According to r2SCAN+rVV10, AgGeInS₄ (I4̄, #82) has a shear modulus of 17 GPa and a Young's modulus of 45 GPa. According to r2SCAN+rVV10, CuGe₃Sr (I4mm, #107) has a net magnetic moment of 0.0 μB per atom. At the hybrid DFT (HSE06) level, TlSrVO4 (P212121) shows a calculated band gap of 4.3 eV. At the DFT (r2SCAN) level, CdLa₂Ni₂ (Cmmm, #65) shows a volume of 23 Å³ per atom. At the an optimally tuned hybrid (PBE-based) level, chalcopyrite MgSiP2 (I-42d) shows a calculated excess of the least direct gap over the band gap, by the optimally tuned hybrid of 0.00 eV, a tuned share of exact exchange at short range of 25.3 % and a spread of the Wannier function that it's tuned on of 2.92 Å². According to DFT (r2SCAN), Ca2Al3Si (R-3m) has a density of 2.60 g/cm³, an energy above competing phases of 35 meV/atom and a states at Fermi level of 0.38 per eV per atom. According to DFT (r2SCAN), BiAlO3 (Pcca) has a calculated band gap of 2.8 eV. According to G0W0 from r2SCAN, Bi₂OS₂ (P4/nmm, #129) has a calculated band gap by G0W0 of 1.36 eV. In the lab, it shows an optical gap of 0.99 eV (from a Tauc plot that assumes a direct transition, at an unstated temperature, by diffuse reflectance, on a powder). According to DFT (r2SCAN), a (100)-oriented surface of AgCu₇Ga₈O₁₆ (P1, #1) has a surface energy of 0.9 J/m². At the DFT (r2SCAN) level, CrInO₃ (R3c, #161) shows a density of 6.50 g/cm³, an energy above competing phases of 50 meV/atom and a cohesive energy of 4.97 eV/atom. According to r2SCAN+rVV10, a (211)-oriented surface of Bi₅S₈ (F4̄3m, #216) has a surface energy of 0.3 J/m². At the RPBE level, a (001)-oriented surface of Pd₅ScSn (P4/mmm, #123) (slab: large) shows an adsorption energy of O by RPBE of 1.28 eV, an adsorption energy of OH by RPBE of 0.20 eV and an adsorption energy of O less that of OH by RPBE of 1.07 eV.